First-principles data

[EAM (force field)] Fe3Co3NiPd2 (space group P31m): atomic volume = 12.2 Å^3/atom
[DFT-PBEsol] AsBiNi2P2 (space group No. 4): atomic volume = 16.0 Å^3/atom
[PET-MAD-S 1.6 (machine-learned potential)] Cs2LiGaF6 (space group P-3m1): atomic volume = 16.9 Å^3/atom; vs experiment: volume 17.20 Å³/atom (diffraction)
[DFT-PBE] HfTiO4 (hafnium titanate) (space group No. 4): atomic volume = 10.8 Å^3/atom